Calculated properties

Q: What does G0W0 from HSE06 give for Cd12Ge17B8O58 (P-4) (geometry optimized with r2SCAN)?
A: The calculated Eg (direct) is 5.19 eV.

Task: estimate the GGA-PBE result for CuBa2TeO6 (C2/m) (remark: it relaxed far from the starting structure; without LO-TO splitting).
Answer: highest Γ-point phonon frequency 630 cm⁻¹

Task: estimate the rVV10 result for L10 platinum manganese.
Answer: spin magnetic moment of Mn 3.63 μ_B
In the lab, it shows an ordered moment of 4.3 μB (powder, for Mn, 295 K, neutron diffraction).

Task: estimate the LC-ωPBE result for ThBa3Se7 (Imm2) (lattice parameters and atomic positions from r2SCAN+rVV10).
Answer: calculated band gap 6.6 eV

Task: estimate the LAK result for β-beryllium iodide.
Answer: formation energy from the elements -0.6 eV atom⁻¹
In the lab, BeI2 (phase not stated) shows a formation enthalpy of -192.5 kJ/mol (298.15 K).

Task: estimate the revPBE+D3 result for Fe2VSn (Fm-3m).
Answer: formation energy from the elements -0.1 eV atom⁻¹

Task: estimate the PBEsol+U result for yttrium iron garnet (YIG) (remark: of the electrons alone, at long wavelengths, on the crystal relaxed again in that, with a U of 3.5 eV on Fe).
Answer: optical refractive index 2.43 and double refraction 0.000
As measured, it has a refractive index of 2.22 (single crystal, at 1153 nm).

Task: estimate the GGA-PBEsol result for Ni3Sn-type LaAl3 (P63/mmc).
Answer: formation energy from the elements -0.4 eV atom⁻¹
As measured, it has a formation enthalpy of -176 kJ/mol (powder, direct calorimetry).

Q: What does r²SCAN give for columbite magnesium niobate?
A: The electronic contribution to the dielectric constant is 4.56.

Q: What does RPBE give for orpiment (arsenic trisulfide)?
A: The calculated Eg (direct) is 2.43 eV.
Measurements on As2S3 (phase not stated) find a smallest direct gap of 2.8 eV (single crystal, absorption).

Q: What does r2SCANh give for zirconium tin carbide MAX phase (P63/mmc)?
A: The formation energy from the elements is -0.9 eV atom⁻¹.

Task: estimate the GGA-PBEsol result for Na2ZnSn2S6 (Fdd2).
Answer: formation energy from the elements -0.7 eV atom⁻¹

Q: What does r2SCAN+D3 give for WNa3O4Cl (P4/nmm)?
A: The formation energy from the elements is -2.3 eV atom⁻¹.

Task: estimate the revPBE+D3 result for CaGa2O4 (Pna21) (remark: of the electrons alone, at long wavelengths).
Answer: optical refractive index 1.88 and double refraction 0.0488
In experiments on CaGa2O4 (phase not stated), the refractive index is 1.778 (at 589 nm, greatest principal value).

Task: estimate the r²SCAN result for Heusler SnTiCo2 (Fm-3m).
Answer: average volume per atom 14 Å^3/atom
Experiment gives SnTiCo2 (Fm-3m) a volume of 13.96 Å³/atom (diffraction).

Q: What does BEEF-vdW, with its ensemble's spread give for AlOCl (Pmmn)?
A: The formation energy from the elements is -2.4 eV atom⁻¹.
In experiments on it, the formation enthalpy is -794.8 kJ/mol, or -2.746 eV/atom (powder, 298 K, solution calorimetry).

Q: What does r²SCAN give for demicheleite-(I) (bismuth sulfoiodide)?
A: The average volume per atom is 33 Å^3/atom.
As measured, it has a volume of 29.62 Å³/atom (diffraction).

Task: estimate the HSE result for anglesite (lead sulfate).
Answer: formation energy from the elements -1.5 eV atom⁻¹
When it is measured, the formation enthalpy is -919.94 kJ/mol (anglesite, 298 K).

Task: estimate the BLYP result for chalcopyrite copper aluminum diselenide.
Answer: average volume per atom 23 Å^3/atom
As measured, CuAlSe2 (I-42d) has a volume of 21.54 Å³/atom (diffraction).

Q: What does DFT-LDA give for zircon-type cerium vanadate?
A: The orientation-averaged shear modulus G is 45.1 GPa, the E_iso is 122 GPa, the isotropic Poisson ratio ν is 0.352, the single-crystal elastic constant C11 is 246 GPa, the single-crystal elastic constant C12 is 45.8 GPa and the single-crystal elastic constant C13 is 88.4 GPa.

Task: estimate the revPBE+D3 result for uranium trisilicide (USi3) (Pm-3m).
Answer: average volume per atom 15 Å^3/atom
When USi3 (Pm-3m) is measured, the volume is 16.36 Å³/atom (diffraction).

Q: What does BEEF-vdW give for C15 Zn2Zr?
A: The formation energy from the elements is -0.3 eV atom⁻¹.
In experiments on it, the formation enthalpy is -148 kJ/mol (298 K).

Q: What does r2SCAN+D4 give for KPb2Cl5 (P21/c) (remark: it relaxed far from the starting structure)?
A: The ω_max(Γ) with LO-TO splitting is 229 cm⁻¹.

Task: estimate the r2SCANh result for iron phosphorus trisulfide (FePS3) (C2/m).
Answer: formation energy from the elements -0.5 eV atom⁻¹

Task: estimate the optB88-vdW result for chalcopyrite CuInS2 (I-42d) (remark: without LO-TO splitting).
Answer: highest Γ-point phonon frequency 304 cm⁻¹
Measurements on it find a highest zone-centre phonon of 328 cm⁻¹ (infrared spectroscopy).

Q: What does HSEsol give for KSb5S8 (Pc)?
A: The unit cell dimension a is 8.189 Å, the lattice parameter b is 19.301 Å, the lattice constant c is 12.018 Å and the unit cell parameter beta is 131.53 degrees.

Q: What does GGA-PBE give for GaBr3 (P21/c)?
A: The average volume per atom is 44 Å^3/atom.
Experimentally, it has a volume of 32.76 Å³/atom (diffraction).

Q: What does PBE+D3 give for Fe4LaSb12 (Im-3)?
A: The orientation-averaged shear modulus G is 62.2 GPa, the E_iso is 154 GPa, the isotropic Poisson ratio ν is 0.237, the single-crystal elastic constant C11 is 215 GPa, the single-crystal elastic constant C12 is 38.9 GPa and the single-crystal elastic constant C13 is 38.9 GPa.
When it is measured, the shear modulus is 57 GPa (skutterudite, 298 K, 99% dense), the Young's modulus is 141 GPa (skutterudite, 298 K, 99% dense) and the Poisson's ratio is 0.23 (skutterudite, 298 K, 99% dense).

Task: estimate the revPBE result for γ-copper(I) iodide.
Answer: formation energy from the elements -0.1 eV atom⁻¹
Experiment gives it a formation enthalpy of -67.8 kJ/mol (marshite, 298 K).

Task: estimate the r²SCAN result for NaYbS2 (R-3m) (remark: in a magnetic state that probably isn't this functional's lowest, since another run in it finds one of lower formation energy).
Answer: unit cell dimension a 3.966 Å and lattice constant c 19.724 Å
When NaYbS2 (R-3m) is measured, a = 3.91, c = 20 Å (diffraction).

Q: What does vdW-DF-cx give for Ni3Sn-type InSc3?
A: The formation energy from the elements is -0.3 eV atom⁻¹.

Q: What does GGA-PBE give for h-lutetium manganite (P63cm)?
A: The orientation-averaged shear modulus G is 73.5 GPa, the E_iso is 191 GPa, the isotropic Poisson ratio ν is 0.299, the single-crystal elastic constant C11 is 217 GPa, the single-crystal elastic constant C12 is 107 GPa and the single-crystal elastic constant C13 is 121 GPa.